As measured, unstrained SrO (Fm-3m) has a highest zone-centre phonon of 227 cm⁻¹ (infrared dielectric response).
Q: What does r2SCAN+D4 give for rock-salt SrO (Fm-3m) (-2.4% uniaxial strain along [111], other dimensions held) (remark: without LO-TO splitting)?
A: The highest optical phonon frequency at Γ is 232 cm^-1.

Task: estimate the PET-MAD-S 1.6 (machine-learned potential) result for Rh2TiW3 (Fmm2) (remark: without LO-TO splitting).
Answer: highest optical phonon frequency at Γ 344 cm^-1

Q: What does r2SCAN give for GaAl2P3 (C222)?
A: The E_f is -0.7 eV/atom.

Task: estimate the r2SCAN result for Zn3Pb2S2Se3 (R3m).
Answer: conduction-band effective mass 0.77 m_0

Q: What does GW (G0W0 from HSE06) give for TaGaBa2O6 (Fm-3m)?
A: The calculated minimum vertical band gap is 6.007 eV.

Q: What does optB88-vdW give for cobalt digermanide (CoGe2) (Fm-3m) (remark: without LO-TO splitting)?
A: The highest optical phonon frequency at Γ is 201 cm^-1.

Q: What does LDA give for Zn2Pt4ScYSr2 (C222)?
A: The volume per atom is 21 Å³ per atom.

Task: estimate the r2SCAN result for NiFeSi2 (P4/mmm) (remark: without LO-TO splitting).
Answer: highest optical phonon frequency at Γ 368 cm^-1